First-principles data

Calculations on Cs₂AgTlCl₂F₄ (space group I4/mmm) with SevenNet-l3i5+D3(BJ) (machine-learned potential) yield an energy of formation of -1.87 eV/atom. Calculations on D022 TaPd3 (space group I4/mmm) with HSE06 hybrid DFT yield an energy of formation of -0.62 eV/atom. As measured, it has a formation enthalpy of -144.4 kJ/mol (direct synthesis calorimetry at 1473 K). Calculations on Sr₃PbTe₄ (strontium lead telluride) (space group P4/mmm) with TPSS (remark: doubtful: it includes the strain energy of another functional's geometry) yield an energy of formation of -1.48 eV/atom. With rVV10, we obtain for PtSeSO₈ (space group Cm) (remark: doubtful: it relaxed to a cell whose proportions differ from the given one's by over 8%) an energy of formation of -0.73 eV/atom. Calculations on the Ti-W-Cu compound Ti₃WCu₂ (space group P4/mmm) with BLYP yield an energy of formation of -0.08 eV/atom. With PET-OMAD-S (machine-learned potential), we obtain for Zr₃WSi₂ (zirconium tungsten silicide) (space group Fmm2) an energy of formation of -0.66 eV/atom. Calculations on the Sc-Mg-Ag compound Sc₄MgAg (space group P4/mmm) with MACE-MPA-0 (machine-learned potential) yield an energy of formation of -0.09 eV/atom. With DFT (PBEsol), we obtain for the Ti-Mo-Cr compound Ti₂MoCr (space group Fm-3m) (remark: not the ground state) an energy of formation of 0.04 eV/atom.